DFT results

## Co₃Mo₂ScGe₃ [Imm2]
r2SCAN+rVV10 results
mean atomic volume: 15 Å3/atom

## NbCuAu3As3 [P3]
r2SCAN+rVV10 results
mean atomic volume: 18 Å3/atom

## CrO₃ [Ama2]
r2SCAN+rVV10 results
mean atomic volume: 14 Å3/atom
experimental value: volume 14.71 Å³/atom (diffraction)

## Bi₂PdMg [P3m1]
r2SCAN+rVV10 results
mean atomic volume: 25 Å3/atom

## NiS [P-3m1]
r2SCAN+rVV10 results
mean atomic volume: 16 Å3/atom
experimental value: NiS (R3m): volume 13.96 Å³/atom (diffraction)

## alpha-B2O3 [P3121]
r2SCAN0 results
mean atomic volume: 9 Å3/atom
experimental value: volume 9.05 Å³/atom (diffraction)

## Y3In5S12 [P2/c]
DFT-r2SCAN results
mean atomic volume: 27 Å3/atom

## Ga₃Nb₅ [I4/mcm]
DFT-PBEsol results
mean atomic volume: 16 Å3/atom
experimental value: volume 16.78 Å³/atom (diffraction)

## Al₂Ga₄Te₃S₃ [Cm]
r2SCAN+rVV10 results
mean atomic volume: 26 Å3/atom

## Pd₅VTe [P4/mmm]
DFT-r2SCAN results
mean atomic volume: 17 Å3/atom

## Ca₂SrBaSi₂ [Pmn2₁]
SCAN results
mean atomic volume: 31 Å3/atom

## SrCO₃ [C2/c]
DFT-r2SCAN results
mean atomic volume: 13 Å3/atom
experimental value: SrCO3 (Pnma): volume 12.95 Å³/atom (diffraction)

## TiCuBiO₄ [Cmme]
r2SCAN+rVV10 results
mean atomic volume: 13 Å3/atom

## alpha-MnS [Fm-3m]
r2SCAN+rVV10 results
mean atomic volume: 17 Å3/atom
experimental value: volume 17.82 Å³/atom (diffraction)

## MoSc₃N₅ [Pnma]
DFT-r2SCAN results
mean atomic volume: 13 Å3/atom

## AgGeF3 [Pa-3]
DFT-r2SCAN results
mean atomic volume: 18 Å3/atom

## AlHfMg [Pmmn]
DFT-r2SCAN results
mean atomic volume: 20 Å3/atom

## Ti₅K₂Te₈ [Pm]
DFT-r2SCAN results
mean atomic volume: 28 Å3/atom

## Be₂Sb₂O₇ [P-1]
DFT-PBEsol results
mean atomic volume: 10 Å3/atom

## AgNiPS4 [Pna21]
r2SCAN+rVV10 results
mean atomic volume: 21 Å3/atom

## Y2Cr2S5 [Pbca]
r2SCAN+rVV10 results
mean atomic volume: 20 Å3/atom

## Sc3InSe4 [Pm]
r2SCAN+rVV10 results
mean atomic volume: 23 Å3/atom

## Zn₃RhAs₃ [P1]
r2SCAN+rVV10 results
mean atomic volume: 18 Å3/atom

## Ru₂BiO₅ [P2₁/m]
r2SCAN+rVV10 results
mean atomic volume: 12 Å3/atom